Crystal  experiment  Method  Lattice constant a [Å]  Lattice constant b [Å]  Lattice constant c [Å]
chrysoberyl (Al$_2$BeO$_4$)  a = 9.402, b = 5.475, c = 4.426 Å (diffraction, on the paper's own axes)  HSEsol  9.338  5.437  4.396